Calculated properties

DFT-r2SCAN predicts that UN2 (space group Fm-3m) has an atomic volume of 12 A^3/atom. Experiment gives it a volume of 12.40 Å³/atom (diffraction).

r2SCAN+rVV10 gives Fe2S (space group Pnma, orthorhombic) a theoretical density of 6.28 g/cc, a decomposition energy (negative if stable) of 281 meV atom⁻¹, a cohesive energy E_c of 4.38 eV atom⁻¹ and an electronic DOS g(E_F) of 0.38 per eV per atom.